First-principles data

1. BeTe (space group #136), at p = 1 GPa: HSE06 cell volume per atom 23 Å³ per atom
2. ZnPtC4N4 (space group #132): r²SCAN lowest zone-centre optic mode frequency (negative when imaginary) 37.00 cm^-1, average high-frequency dielectric constant 2.680, mean long-wavelength refractive index 1.637, birefringence (ne − no) 0.133
3. SeO2 (space group #40): SevenNet-0 (machine-learned potential) (remark: doubtful: it relaxed to a cell whose proportions differ from the given one's by over 8%) cell volume per atom 17 Å³ per atom; vs measured: SeO2 (P42/mbc): volume = 14.65 Å³/atom (173 K, diffraction)
4. PtAgCuAl (space group P42/mmc): PBEsol (remark: without LO-TO splitting) ω_max(Γ) 309 cm^-1
5. tetradymite-type Te2Bi2Se (space group R-3m): r²SCAN+D3(BJ) calculated smallest direct gap 0.527 eV; vs measured: band gap = 0.28 eV (kawazulite, rhombohedral tetradymite-type, 295 K, infrared transmission)
6. Pd2IrMg6 (space group #164): PBEsol K0 75 GPa
7. Ga2PdRu (space group #123): PET-MAD-S 1.6 (machine-learned potential) lowest zone-centre optic mode frequency (negative when imaginary) 120.3 cm^-1
8. ordered Mg0.5Hg0.5O (space group #166): MACE-MPA-0 (machine-learned potential) VRH shear modulus G 29.76 GPa, Young's modulus (Voigt–Reuss–Hill average) 80.16 GPa, C11 127.8 GPa, C12 39.73 GPa, C13 45.20 GPa, C33 341.7 GPa